Calculated properties

1. ScF3 (P-3m1): r2SCAN meta-GGA mean atomic volume 12.0 Å³/atom [measured: ScF3 (Pm-3m): volume 16.15 Å³/atom (300 K, diffraction)]
2. LuNi2B2C (I4/mmm), at 4 GPa: r2SCAN meta-GGA mean atomic volume 10.2 Å³/atom
3. Ag2Ta8O21 (C2/m): SevenNet-l3i5 (machine-learned potential) mean atomic volume 11.7 Å³/atom
4. zincblende Si0.5Ge0.5: r2SCAN meta-GGA mean atomic volume 21.3 Å³/atom